Computed values

At the HSE06 level, tetragonal Al4 Co3 Rh1 in P4/mmm, No. 123 (remark: without LO-TO splitting) shows a top optical phonon of 450 cm-1.
According to HSE06, ScMg2 in Cmcm (remark: without LO-TO splitting) has a top optical phonon of 260 cm-1.
According to r²SCAN, In3AuBi4 in I-42m (on the lattice of In3AuSb4) (remark: without LO-TO splitting) has a top optical phonon of 167 cm-1.
According to PET-MAD-S 1.6 (machine-learned potential), monoclinic Nb1 Ni1 Pt1 in C2/c, No. 15 (remark: without LO-TO splitting) has a top optical phonon of 288 cm-1.
According to r²SCAN, tetragonal Pd2 Sn1 Ti1 in I4/mmm, No. 139 (remark: without LO-TO splitting) has a top optical phonon of 202 cm-1.
According to HSE06, orthorhombic Cd3 Hg1 Te4 in Amm2, No. 38 (at the lattice parameters of HgZn3Te4) (remark: without LO-TO splitting) has a top optical phonon of 191 cm-1.
According to PET-MAD-S 1.6 (machine-learned potential), MgAuZn2 in I4/mmm (remark: without LO-TO splitting) has a top optical phonon of 264 cm-1.
According to r2SCAN+D3(BJ), monoclinic Al1 O3 Y1 in P21/m, No. 11 (remark: without LO-TO splitting) has a top optical phonon of 750 cm-1.
At the PBEsol level, Mg2CdZn3Te6 in P3m1 (+2.4% biaxial strain in the (0001) plane) (remark: without LO-TO splitting) shows a top optical phonon of 276 cm-1.
According to PBEsol, Cs3H2F in Immm (+0.75% biaxial strain in the (001) plane) (remark: without LO-TO splitting) has a top optical phonon of 611 cm-1.
At the PET-OMat-S (machine-learned potential) level, hexagonal Al1 Au2 Zn1 in P63/mmc, No. 194 (remark: without LO-TO splitting) shows a top optical phonon of 277 cm-1.
According to SevenNet-l3i5 (machine-learned potential), tetragonal La1 Pt2 Ti1 Zn1 in I-4m2, No. 119 ((100) biaxial strain, ε = +1.5%) (remark: without LO-TO splitting) has a top optical phonon of 198 cm-1.
According to N12, β-cristobalite silica in I-42d, No. 122 (+3% shear deformation between [110] and [001]) (remark: without LO-TO splitting) has a top optical phonon of 1188 cm-1. As measured, unstrained SiO2 (rutile (stishovite), P42/mnm) has a highest zone-centre phonon of 967 cm⁻¹ (Raman scattering).
At the r²SCAN level, monoclinic Cd1 Hg1 Mg1 Te4 Zn1 in Cm, No. 8 (remark: without LO-TO splitting) shows a top optical phonon of 256 cm-1.
At the r2SCAN+rVV10 level, Sn3GeS4 in Pm (remark: without LO-TO splitting) shows a top optical phonon of 307 cm-1.
According to PBEsol, monoclinic O6 Pb1 Sn1 Sr2 in P21/c, No. 14 (remark: without LO-TO splitting) has a top optical phonon of 639 cm-1.
According to PET-OMAD-S (machine-learned potential), orthorhombic Au1 Ca2 Pd1 in Amm2, No. 38 (remark: without LO-TO splitting) has a top optical phonon of 206 cm-1.
At the HSE06 level, tetragonal Cr1 Nb1 Ru1 Ta1 in P4mm, No. 99 (remark: without LO-TO splitting) shows a top optical phonon of 316 cm-1.
According to r²SCAN, triclinic Br4 Ca1 Cl2 Li2 Mg1 in P1, No. 1 (-2% [010] uniaxial strain) (remark: without LO-TO splitting) has a top optical phonon of 297 cm-1.
At the HISS level, AlHf2Ti in P4/mmm (on the lattice of HgHf2Ti) (remark: without LO-TO splitting) shows a top optical phonon of 256 cm-1.
At the PET-OMAD-S (machine-learned potential) level, orthorhombic Al1 Bi3 Ga3 P1 in Pmm2, No. 25 (at the lattice parameters of Ga3AlPSb3) (remark: without LO-TO splitting) shows a top optical phonon of 402 cm-1.
At the PET-MAD-S 1.6 (machine-learned potential) level, orthorhombic MoP2 (molybdenum diphosphide) in Cmc21, No. 36 ((100) biaxial strain, ε = +1%) (remark: without LO-TO splitting) shows a top optical phonon of 475 cm-1.
At the PBEsol level, rhombohedral Li1 Nb1 O6 Sc2 in R3, No. 146 (remark: without LO-TO splitting) shows a top optical phonon of 720 cm-1.
According to HISS, CV2 in P-3m1 (remark: without LO-TO splitting) has a top optical phonon of 736 cm-1.
At the PBEsol level, rhombohedral In5 N1 P4 in R3m, No. 160 (+3% [0001] uniaxial strain) (remark: without LO-TO splitting) shows a top optical phonon of 475 cm-1.
At the HSE06 level, NaLa2FeO6 in R-3 (remark: without LO-TO splitting) shows a top optical phonon of 686 cm-1.
According to r²SCAN, B-type Sc2O3 in C2/m (remark: without LO-TO splitting) has a top optical phonon of 686 cm-1. In experiments on Sc2O3 (Ia-3), the highest zone-centre phonon is 669 cm⁻¹ (powder, Raman).
At the MACE-MPA-0 (machine-learned potential) level, rhombohedral Al3 As3 In4 Sb4 in R3m, No. 160 (remark: without LO-TO splitting) shows a top optical phonon of 313 cm-1.
According to PBEsol, ScHfW4 in F-43m (remark: without LO-TO splitting) has a top optical phonon of 266 cm-1.
At the r²SCAN level, rhombohedral Ge7 Pb1 in R3, No. 146 (remark: without LO-TO splitting) shows a top optical phonon of 257 cm-1.
According to SevenNet-l3i5+D3(BJ) (machine-learned potential), chalcopyrite magnesium silicon arsenide ((001) biaxial strain, ε = -1.5%) (remark: without LO-TO splitting) has a top optical phonon of 378 cm-1.
At the r²SCAN level, orthorhombic Al1 In2 N4 Sc1 in Amm2, No. 38 (at 4 gigapascals) (remark: without LO-TO splitting) shows a top optical phonon of 675 cm-1.